First-principles data

Compound  Space group  Case  Theory  Remark  Result  expt.
CaPbMoO5  Imm2  -  ωB97X  -  median energy of optical transitions 12.96 eV  -
Sn₂PtSe₆ (tin platinum selenide)  P3̄1m  -  vdW-DF2  -  electron effective mass 0.48 m_0  -
cubic ZrN  -  neutral vacancy on the Zr sublattice, 32-atom host supercell, N-rich regime  GGA-PBEsol  doubtful  formation energy -0.23 eV  -
Cr3Ta2NbC6  P3m1  -  r²SCAN  -  average DOS within approximately ±0.4 eV of the Fermi level 0.343 states/eV per atom; spin polarisation in the vicinity of the Fermi level 30.35 %; maximum local spin moment 2.248 Bohr magnetons  -
Al₃PAs₂  P6₃mc  -  MACE-MPA-0 (machine-learned potential)  -  elastic modulus C44 30.97 GPa; Poisson's ratio (Voigt–Reuss–Hill average) 0.318; empirical Vickers hardness estimate 5.381 GPa; longitudinal wave velocity of the polycrystalline aggregate 6.446 km s⁻¹; aggregate shear-wave velocity VS 3.331 km s⁻¹; Debye temperature from elastic wave velocities 392.9 K  -
Ti-Cu-Al compound TiCuAl  P6̄m2  (112̄0)-oriented surface, 4.2 Å thick layer  HSEsol  -  WF 4.32 eV  -
ordered Hf₀.₅Ti₂.₅N₂  P1̄  C-on-N substitution (next to 1 Hf and 5 Ti), 1 in every 12 substituted  HSE  -  average DOS within approximately ±0.4 eV of the Fermi level 0.358 states/eV per atom  -
B2 AlFe  -  -  TM  -  average DOS within approximately ±0.4 eV of the Fermi level 1.112 states/eV per atom; spin polarisation in the vicinity of the Fermi level -67.09 %; maximum local spin moment 0.689 Bohr magnetons  ordered moment 0 μB (for Fe)
Mg-Ni-Au compound Mg₄NiAu₂  R3̄m  -  GGA-PBEsol  -  average DOS within approximately ±0.4 eV of the Fermi level 0.368 states/eV per atom  -
La2YNi  P4mm  -  SOGGA  -  calculated energy band gap 0.00 eV  -
Sc-Zr-Pd compound Sc₃ZrPd₁₂  P4/mmm  Ta-on-Sc substitution (site 2 of 2), 1 in every 6 substituted  r²SCAN  -  length of lattice vector a 3.972 Å; c 15.90 Å; mean dopant–neighbour distance over the 12 closest atoms 2.777 Å; relative change in volume per atom -0.532 %  -
Ag-In compound AgIn  P2₁/m  (100)-oriented surface, 13.0 Å thick layer  DFT-LDA  -  average DOS within approximately ±0.2 eV of the Fermi level 0.351 states/eV per atom  -
ordered Hg₀.₅Zn₀.₅Se  Pmn2₁  neutral vacancy on the Se sublattice (next to 3 Hg and 1 Zn), 32-site supercell  HSE  -  calculated largest gap near EF 1.640 eV; calculated electronic gap between occupied and empty levels 1.640 eV  -
HfZr₂AlN (hafnium zirconium aluminum nitride)  Cmcm  -  r²SCAN  -  aggregate shear-wave velocity VS 3.572 km s⁻¹; Debye temperature from elastic wave velocities 456.2 K  -
VNi₂Ru₂Si₃ (vanadium nickel ruthenium silicide)  P4̄m2  -  PET-OMat-S (machine-learned potential)  doubtful: the cell and its end members may not have kept one structure  mixing enthalpy with respect to P4/mmm VRu₄Si₃ and P4/mmm VNi₄Si₃ 53.80 meV/atom  -
In₄N₃P  Pm  -  r²SCAN  -  length of lattice vector a 6.010 Å; b lattice parameter 3.682 Å; c 6.432 Å  -